CoC$_4$N$_2$H$_4$Cl$_2$ (Cmmm), two-dimensional (2D) nanosheet, 1-layer by PBEsol+SOC => magnetic moment 0.23 μB per atom
TbAl2Ge2 (P-3m1) by GGA-PBEsol => magnetic moment 1.16 μB per atom
BCCoZr, (100)-oriented slab, thickness t ≈ 10 Å (ordered-cell indices), Fe substitution at the outermost Co sites by r²SCAN => magnetic moment 0.14 μB per atom
(1 0 0) CrIr$_2$Rh surface (Ama2), 8.5 Å thick layer by GGA-PBEsol (remark: doubtful) => magnetic moment 0.12 μB per atom
FePt3 (I4/mmm) by PBEsol+SOC => magnetic moment 0.94 μB per atom; vs observed: Fe0.25Pt0.75 (alloy, Fm-3m): saturation moment per atom 0.94 μB (4.2 K, magnetization)
(1 0 0) CsCuF$_3$ surface (P4/mbm), 12.9 Å thick layer by GGA-PBEsol => magnetic moment 0.04 μB per atom
RhCo2Ni (P4mm), (110) surface, 5.4 Å film by r²SCAN => magnetic moment 1.49 μB per atom
CrN$_4$V$_2$Zr (Pmmm) by TM => magnetic moment 0.63 μB per atom